Nb2AsP in Pc, Hf substituting for Nb (site 2 of 2), 1 in 16 by DFT-PBE → length of lattice vector a 4.830 Å, unit cell dimension b 4.830 Å, unit-cell edge length c 6.295 Å, mean distance between the dopant and its 6 nearest neighbours 2.634 Å, atomic volume change ΔΩ/Ω_0 0.747 %
NiO8ICl in R3, ultrathin sheet, 2L by rVV10 → CBM effective mass 0.54 m0
Co2NiSi6 in C2/m, neutral vacancy on the Ni sublattice (VNi), cell size N_atoms = 36 by DFT-r2SCAN → average DOS within approximately ±0.4 eV of the Fermi level 0.253 states/eV per atom
Sc2Sb2SeS2Te3, ultrathin sheet by DFT-PBE (remark: doubtful) → E_vac − E_VBM 5.43 eV
ZrTiO4 in I-4m2, (100) surface, 7.8 Å film by LDA+U → calculated minimum direct band gap 3.448 eV [measured: bulk ZrTiO4 (alloy, Pbcn): band gap = 3.65 eV (diffuse reflectance at room temperature)]
Co2PBr in P-6m2 by DFT-PBE → ⟨v_F⟩ 2.070 10⁵ m/s
WMoSe4 in Pmmn, ultrathin sheet, 2L by DFT-PBEsol → E_vac − E_VBM 5.14 eV
PbZnSSe in P6_3mc, (10-10) slab, t_film = 3.4 Å by DFT-PBE → specific surface energy 0.22 J/m^2
MgCdZnO3 in P2_1/m by DFT-r2SCAN → V/N 10.8 Å³/atom
IrPtSi2 in P2_1/m, neutral Si antisite on the Ir site (SiIr), cell size N_atoms = 32 by DFT-PBE → mean radial shift ⟨Δr⟩ of the defect's first neighbours (negative if inward) 0.000 Å, max. displacement of host atoms 0.207 Å
HfPtS2Se2 in Imm2, (110) slab, t_film = 5.3 Å by HSE06+D3(BJ)-ATM → calculated energy band gap 0.86 eV
WSe2, neutral vacancy on the W sublattice (VW) in a sheet, cell size N_atoms = 36 by DFT-PBE (remark: doubtful: the moment doesn't fit the electron count, so bands are partly filled on this k-mesh) → net spin magnetic moment per cell 1.5 μB, largest local magnetic moment (spin contribution) 0.087 μB